Within DFT (r2SCAN), AgF11LiZr2 (C2/m, no. 12) is found to have an atomic volume of 14.0 Å³/atom.
NiO (R-3m, no. 166) was studied in r2SCAN+U, where its atomic volume equals 9.2 Å³/atom. As measured, NiO (Fm-3m) has a volume of 9.11 Å³/atom (diffraction).